DFT results

Within PBE0@PBE, the (0001) surface of tripotassium phosphide (K3P) (P6_3/mmc, no. 194) (9.7 Å film) is found to have a calculated smallest direct gap of 1.742 eV.

Within DFT-LDA, a freestanding sheet of ordered Sn0.5Ge0.5S (Pmc2_1, no. 26) (2 layers) is found to have a calculated smallest direct gap of 1.066 eV.

Experiment gives BP (F-43m) a smallest direct gap of 4.25 eV (film, photo- and electroreflectance). Within HSE06@PBE, zinc-blende BP (F-43m) is found to have a calculated smallest direct gap of 4.321 eV.

The (110) surface of TiPdSi (F-43m) (4.1 Å film) was studied in HSE03 (remark: doubtful: the step to a band edge, which was taken from another method's bands, may not hold here), where its calculated smallest direct gap equals 0.670 eV.

Measurements on bulk CdF2 (Fm-3m) find a smallest direct gap of 8.4 eV. Within revPBE+D3(BJ), the (111) cubic cadmium(II) fluoride surface (9.5 Å film) is found to have a calculated smallest direct gap of 3.485 eV.

Experimentally, bulk SiO2 (P42/mnm) has an optical gap of 8.75 eV (single crystal, 290 K, optical absorption threshold). Within r²SCAN, the (110) surface of silicon dioxide (SiO2) (I-4, no. 82) (18.8 Å film) is found to have a calculated smallest direct gap of 4.371 eV.

Within GGA-PBEsol, the (010) Sc2GaN3 surface (Immm, no. 71) (8.9 Å film) is found to have a calculated smallest direct gap of 0.925 eV.

A freestanding sheet of platinum(IV) sulfide (PtS2) (P-3m1, no. 164) (1 layer) was studied in HSE, where its calculated smallest direct gap equals 2.873 eV.

Measurements on bulk AgAlTe2 (I-42d) find a band gap of 2.27 eV (300 K, room-temperature measurement quoted from Tell et al.). Within DFT-LDA, the (110) chalcopyrite silver aluminium telluride surface (13.2 Å film) is found to have a calculated smallest direct gap of 1.548 eV.

Within GGA-PBEsol, the (100) In3N2As surface (Imm2, no. 44) (5.6 Å film) is found to have a calculated smallest direct gap of 0.779 eV.

Within optB88-vdW, a freestanding sheet of SiSSe (P3m1, no. 156) (3 layers) is found to have a calculated smallest direct gap of 0.934 eV.

As measured, bulk TiO2 (anatase, I41/amd) has a smallest direct gap of 3.98 eV (experiment quoted from earlier work). Within GGA-PBE, the (001) surface of titania (TiO2) (Pnma, no. 62) (9.0 Å film) is found to have a calculated smallest direct gap of 2.832 eV.

In experiments on bulk ScN (rock-salt, Fm-3m), the smallest direct gap is 2.1 eV. Within PBE0, the (001) B1 scandium mononitride surface (20.3 Å film) is found to have a calculated smallest direct gap of 1.595 eV.

As measured, bulk Al2O3 (α, R-3c) has a band gap of 8.8 eV (direct). Within GGA-PBEsol, the (11-20) surface of aluminium oxide (Al2O3) (R3m, no. 160) (7.5 Å film) is found to have a calculated smallest direct gap of 3.320 eV.

Within HSEsol, a sheet of Sb2Te3 (Pnma) (2 layers) is found to have a calculated smallest direct gap of 0.955 eV.

As measured, Sn3N4 (γ, spinel, Fd-3m) has a band gap of 1.55 eV. Within HSE, beta-tin(IV) nitride is found to have a calculated smallest direct gap of 1.375 eV.